compound & space group & system & theory & remark & result & experimental value \\
\hline
AuCuAl$_2$ & No. 164 & - & DFT-r2SCAN & - & density of states N(E) averaged over approximately E$_F$ ± 0.2 eV 0.362 states/eV per atom; ⟨v$_F$⟩ 10.20 10⁵ m/s & - \\
ordered Hf$_{0.8}$Zr$_{0.2}$C & No. 166 & +2% biaxial strain in the (0001) plane & DFT-r2SCAN & - & density of states N(E) averaged over approximately E$_F$ ± 0.2 eV 0.126 states/eV per atom & - \\
HgPbBi$_2$ & No. 156 & - & DFT-r2SCAN & - & density of states N(E) averaged over approximately E$_F$ ± 0.2 eV 0.287 states/eV per atom & - \\
AuGaSSe & - & sheet & DFT-PBEsol & - & density of states N(E) averaged over approximately E$_F$ ± 0.2 eV 0.581 states/eV per atom; in-plane ⟨Y$_{2D}$⟩ 24.61 N/m & - \\
ZrTiSiGe & No. 6 & at 12 GPa & DFT-PBEsol & - & density of states N(E) averaged over approximately E$_F$ ± 0.2 eV 0.481 states/eV per atom & - \\
Mo3Ir & Pm-3n & +2.4% biaxial strain in the (001) plane, other dimensions held & DFT-PBE & - & density of states N(E) averaged over approximately E$_F$ ± 0.2 eV 1.262 states/eV per atom & - \\
Ti & Fm-3m & at 2 GPa & DFT-PBEsol & - & density of states N(E) averaged over approximately E$_F$ ± 0.2 eV 1.694 states/eV per atom; ⟨v$_F$⟩ 3.463 10⁵ m/s & - \\
Ge2SiC & Cm & - & DFT-PBEsol & - & density of states N(E) averaged over approximately E$_F$ ± 0.2 eV 0.223 states/eV per atom & - \\
MnAs & No. 194 & - & DFT-PBEsol & - & density of states N(E) averaged over approximately E$_F$ ± 0.2 eV 0.704 states/eV per atom; ⟨v$_F$⟩ 3.393 10⁵ m/s; spin polarisation near the Fermi level -15.19 %; highest spin moment of any atom 2.502 μB & ordered moment = 3.5 μB (NiAs type, powder, for Mn, 130 K, magnetic form factor extrapolated to zero scattering vector, neutron diffraction) \\
Ge5Sn3 & P3m1 & -1% biaxial strain in the (11-20) plane & DFT-PBE & - & density of states N(E) averaged over approximately E$_F$ ± 0.2 eV 0.067 states/eV per atom; energy relative to the unstrained structure 2.058 meV per atom; mean biaxial stress (tension positive) -1.079 GPa & - \\
TlSr$_2$AsCl$_2$ & No. 187 & - & DFT-PBE & - & density of states N(E) averaged over approximately E$_F$ ± 0.2 eV 0.640 states/eV per atom & - \\
Co$_3$PtSi$_4$ & No. 146 & - & WC & - & density of states N(E) averaged over approximately E$_F$ ± 0.2 eV 0.441 states/eV per atom & - \\
ScFeGe & No. 189 & - & DFT-r2SCAN & - & density of states N(E) averaged over approximately E$_F$ ± 0.2 eV 0.513 states/eV per atom; spin polarisation near the Fermi level -18.21 %; highest spin moment of any atom 2.875 μB & ordered moment = 0.53 μB (hexagonal Fe2P-type, single crystal, for Fe, 4 K, single-crystal neutron diffraction) \\
Co$_3$Fe & No. 164 & - & DFT-r2SCAN & - & density of states N(E) averaged over approximately E$_F$ ± 0.2 eV 0.927 states/eV per atom; ⟨v$_F$⟩ 3.086 10⁵ m/s; spin polarisation near the Fermi level -72.10 %; highest spin moment of any atom 2.747 μB & - \\
SrAlP & P4/nmm & - & DFT-PBEsol & - & density of states N(E) averaged over approximately E$_F$ ± 0.2 eV 0.222 states/eV per atom & - \\
MoP & No. 187 & +1.2% biaxial strain in the (0001) plane & WC & - & density of states N(E) averaged over approximately E$_F$ ± 0.2 eV 0.415 states/eV per atom; ⟨v$_F$⟩ 5.921 10⁵ m/s & - \\
TaC & No. 225 & on the lattice of VC & DFT-r2SCAN & - & density of states N(E) averaged over approximately E$_F$ ± 0.2 eV 0.256 states/eV per atom; ⟨v$_F$⟩ 10.90 10⁵ m/s & - \\
Zr6FeTe2 & P-62m & +3% uniaxial strain along [1-100], other dimensions held & DFT-PBE & - & density of states N(E) averaged over approximately E$_F$ ± 0.2 eV 0.794 states/eV per atom & - \\
AgF & Pm-3m & -2% biaxial strain in the (001) plane & SCAN & doubtful & density of states N(E) averaged over approximately E$_F$ ± 0.2 eV 0.058 states/eV per atom & - \\
HfTi2Fe & P4/mmm & - & DFT-r2SCAN & - & density of states N(E) averaged over approximately E$_F$ ± 0.2 eV 0.903 states/eV per atom; ⟨v$_F$⟩ 3.306 10⁵ m/s & - \\
In$_3$Sn & No. 65 & +0.75% biaxial strain in the (010) plane & revPBE & - & density of states N(E) averaged over approximately E$_F$ ± 0.2 eV 0.472 states/eV per atom; ⟨v$_F$⟩ 9.618 10⁵ m/s & - \\
Ag3Cu3Sn2 & R-3m & - & DFT-r2SCAN & - & density of states N(E) averaged over approximately E$_F$ ± 0.2 eV 0.229 states/eV per atom & - \\
Sr2HfRuO6 & I4/m & - & DFT-PBE & - & density of states N(E) averaged over approximately E$_F$ ± 0.2 eV 0.281 states/eV per atom; spin polarisation near the Fermi level -98.67 %; highest spin moment of any atom 1.401 μB & - \\
costibite (CoSbS) & - & -3% biaxial strain in the (100) plane, other dimensions held & optB88-vdW & doubtful & density of states N(E) averaged over approximately E$_F$ ± 0.2 eV 0.118 states/eV per atom & - \\
Ti2SeS & Pmm2 & +2.4% biaxial strain in the (010) plane & GFN1-xTB (tight binding) & - & density of states N(E) averaged over approximately E$_F$ ± 0.2 eV 3.200 states/eV per atom; ⟨v$_F$⟩ 0.379 10⁵ m/s; mean biaxial stress (tension positive) 3.315 GPa & - \\
ordered NbS$_{1.5}$Se$_{0.5}$ & - & atomically thin sheet & GFN1-xTB (tight binding) & - & density of states N(E) averaged over approximately E$_F$ ± 0.2 eV 1.470 states/eV per atom; in-plane ⟨Y$_{2D}$⟩ 43.99 N/m & - \\
InBNP & No. 25 & - & rev-vdW-DF2 & - & density of states N(E) averaged over approximately E$_F$ ± 0.2 eV 0.359 states/eV per atom & - \\
ZrZn$_2$ & No. 227 & on the lattice of ZrFe2 & DFT-PBE & - & density of states N(E) averaged over approximately E$_F$ ± 0.2 eV 1.124 states/eV per atom & - \\
Pt6TiSi2 & P-6 & at 9 GPa & revPBE & - & density of states N(E) averaged over approximately E$_F$ ± 0.2 eV 0.222 states/eV per atom & - \\
ZrTaTi$_2$Si$_4$ & No. 47 & -3.6% biaxial strain in the (100) plane & BLYP & - & density of states N(E) averaged over approximately E$_F$ ± 0.2 eV 0.579 states/eV per atom & - \\
Mo$_4$Cr$_2$CN & No. 164 & - & PW91 & doubtful & density of states N(E) averaged over approximately E$_F$ ± 0.2 eV 0.771 states/eV per atom & - \\
NiCuAl$_2$ & No. 10 & -1% biaxial strain in the (001) plane & WC & - & density of states N(E) averaged over approximately E$_F$ ± 0.2 eV 0.354 states/eV per atom; ⟨v$_F$⟩ 6.783 10⁵ m/s & - \\